{"compound": "NbTi3O8", "space_group": "P2/m, monoclinic", "method": "DFT-r2SCAN", "mean atomic volume [Å³ per atom]": 10.8}
{"compound": "RhFeGe", "space_group": "F-43m, cubic", "method": "DFT-r2SCAN", "mean atomic volume [Å³ per atom]": 15.9}
{"compound": "PbKO2F", "space_group": "P4/mbm, tetragonal", "method": "DFT-r2SCAN", "mean atomic volume [Å³ per atom]": 15.7}
{"compound": "GaLiRb2F6", "space_group": "R-3m, rhombohedral", "method": "DFT-r2SCAN", "mean atomic volume [Å³ per atom]": 14.0, "experiment": "volume = 14.17 Å³/atom (diffraction)"}
{"compound": "B8 baria", "method": "DFT-HSE06", "mean atomic volume [Å³ per atom]": 20.4}
{"compound": "HfFe3Ir8", "space_group": "P-62m", "method": "DFT-r2SCAN", "mean atomic volume [Å³ per atom]": 14.3}
{"compound": "FeTiH", "space_group": "Pmma, orthorhombic", "system": "NM calculation", "method": "DFT-r2SCAN", "mean atomic volume [Å³ per atom]": 9.2}
{"compound": "MoCaBa2O6", "space_group": "I4/m, tetragonal", "method": "DFT-r2SCAN", "mean atomic volume [Å³ per atom]": 14.8, "experiment": "MoCaBa2O6 (Fm-3m): volume = 14.71 Å³/atom (diffraction)"}
{"compound": "MnBe3O4", "space_group": "P-43m, cubic", "method": "r2SCAN+U", "mean atomic volume [Å³ per atom]": 8.4}
{"compound": "Fe5Sb4", "space_group": "P63/mmc, hexagonal", "method": "DFT-PBE", "mean atomic volume [Å³ per atom]": 16.7}
{"compound": "pentafluorophosphorane", "space_group": "P63/mmc, hexagonal", "method": "r2SCAN+D3", "mean atomic volume [Å³ per atom]": 12.9}
{"compound": "AuOBr", "space_group": "P3m1", "method": "r2SCAN+rVV10", "mean atomic volume [Å³ per atom]": 19.9}